Calculated properties

Crystal; Symmetry; Functional; Result
Mg₂GaSbO₆; No. 146; a hybrid's calculation of manganese's light (HSE06 ΔSCF on r2SCAN+U's structure, scaled to measurement); energy of Mn²⁺'s emission 1.78 eV
Sr₁₆Y₈Ta₇VO₄₈; No. 87; r²SCAN; formation energy -3.43 eV/atom